With r2SCAN50, we obtain for Bi on the S site (Bi$_\text{S}$) (site 3 of 3) in wurtzstannite Cu$_2$S$_4$SnZn (1 in 16) a calculated largest eigenvalue gap in the neighborhood of the Fermi level of 2.999 eV, a calculated energy gap between occupied and unoccupied states of 2.999 eV, a net spin magnetisation per cell of 1 μB and a maximum site-projected spin moment of 0.280 μB.
With r2SCAN meta-GGA, we obtain for Sb substituting for Se in Pb2SeTe in R3m (1 in 7) a calculated largest eigenvalue gap in the neighborhood of the Fermi level of 0.857 eV and a calculated energy gap between occupied and unoccupied states of 0.000 eV. In the lab, undoped PbSe0.5Te0.5 (alloy, Fm-3m) shows a band gap of 0.3 eV (300 K, optical gap).